Calculated properties

According to DFT-r2SCAN, Ag2In in Fd-3m has a density ρ of 9.123 g cm⁻³, a nearest-neighbor distance averaged over all atoms of 2.930 Å, a lattice constant a of 7.837 Å and a mean Ag-site bond distance (CN = 6) of 2.771 Å.
At the MS-PBEl level, F in I4/m (at 2 GPa) shows a computed band-gap energy of 4.0 eV.
At the PET-OMAD-S (machine-learned potential) level, rhombohedral CaZrO$_{3}$ (calcium zirconium oxide) in R3c, rhombohedral shows a volume per atom of 13 Å3/atom. In experiments on CaZrO3 (Pm-3m), the volume is 12.99 Å³/atom (diffraction).
According to sX-LDA, hexagonal H in P6$_{3}$/mmc, hexagonal (under 2 GPa) has a volume per atom of 6 Å3/atom.
According to B3LYP, monoclinic CsRbLiSb (cesium rubidium lithium antimonide) in P2$_{1}$/m, monoclinic has a computed lowest direct bandgap of 1.954 eV.
According to PET-OMAD-S (machine-learned potential), hexagonal NbV$_{2}$B$_{6}$ (niobium vanadium boride) in P6/mmm, hexagonal (remark: without LO-TO splitting) has a maximum zone-center phonon frequency (no LO-TO splitting) of 967 cm⁻¹.
At the HSEsol level, B20 NiSi (+1.2% uniaxial deformation along [111]) shows an electronic density of states near the Fermi level (within about 0.2 eV) of 0.240 states/eV per atom, a total energy per atom referenced to zero strain of 1.183 meV atom⁻¹ and a uniaxial stress (tension positive) of 2.635 GPa.
At the DFT-HSE06 level, monoclinic CsGe$_{2}$H$_{6}$Na in Pm, monoclinic shows a computed lowest direct bandgap of 3.080 eV.
According to AK13, Ba2SnS3 in C2/c has an average high-frequency dielectric constant of 5.132 and a n$_{avg}$ (long-wavelength limit, mean over directions) of 2.265.
At the DFT-PBEsol level, HfVInN in P-3m1 shows a bulk modulus B$_{0}$ of 156 GPa.
According to optPBE-vdW, rhombohedral Ge$_{3}$Si$_{5}$ in R3m, rhombohedral has a volume per atom of 22 Å3/atom.
At the DFT-PBEsol level, rhombohedral ScGa$_{2}$AlO$_{6}$ (scandium gallium aluminum oxide) in R$\bar{3}$, rhombohedral shows a volume per atom of 10 Å3/atom.
According to LDA+SOC, orthorhombic CoMo$_{3}$ intermetallic in Immm, orthorhombic (+1% uniaxial deformation along [001]) has a magnetization M of 0.3 μ_B/atom.
According to DFT-HSE06, chalcopyrite N$_{2}$SnZn (+1% uniaxial deformation along [001]) has a computed lowest direct bandgap of 1.149 eV.
At the DD-r²SCANH level, epsilon-Bi$_{2}$O$_{3}$ in Pccn, orthorhombic (biaxially strained by +3% in the (100) plane) shows a computed band-gap energy of 4.0 eV. When unstrained Bi2O3 (cubic) is measured, the band gap is 2.9 eV (300 K, approximate).
According to DFT-PBEsol, hexagonal La2O3 in P-3m1 has a volume per atom of 16 Å3/atom. Experimentally, La2O3 (Ia-3) has a volume of 18.62 Å³/atom (diffraction).
According to PET-OMat-S (machine-learned potential), tetragonal Y$_{2}$FeZnC (yttrium iron zinc carbide) in P4/mmm, tetragonal (+1.2% uniaxial deformation along [110]) has a volume per atom of 18 Å3/atom.
According to r²SCAN+D3(BJ), triclinic Ag$_{2}$BGaSSe$_{3}$ in P1, triclinic has a volume per atom of 21 Å3/atom.
According to Stillinger-Weber (force field), Zn2HgSe2Te in Cm (+1.5% shear strain between [100] and [010]) has a total energy per atom referenced to zero strain of 0.474 meV atom⁻¹ and a shear stress τ of 0.351 GPa.
According to DFT-HSE06, trigonal Hg$_{3}$S$_{5}$SeZn$_{3}$ in P3m1, trigonal (at the lattice parameters of Cd$_{3}$Zn$_{3}$S$_{5}$Se) has a computed lowest direct bandgap of 1.370 eV.
According to DFT-HSE06, rhombohedral LiNTeTh in R$\bar{3}$m, rhombohedral has a computed lowest direct bandgap of 1.949 eV.
According to DFT-r2SCAN, triclinic AsAu$_{2}$InS$_{4}$ in P1, triclinic (under 4 GPa) has a minimum optical phonon frequency ω$_{min}$ at the Γ point (imaginary modes negative) of 46.43 cm⁻¹, an average high-frequency dielectric constant of 10.63 and a n$_{avg}$ (long-wavelength limit, mean over directions) of 3.260.
At the DFT (LDA) level, trigonal CSiSn$_{6}$ in P3m1, trigonal (biaxially strained by +0.75% in the (0001) plane) shows an electronic density of states near the Fermi level (within about 0.2 eV) of 0.278 states/eV per atom.
At the PET-OMat-S (machine-learned potential) level, wurtzite BAs in P63mc shows an energy relative to zinc blende of 8.63 meV atom⁻¹.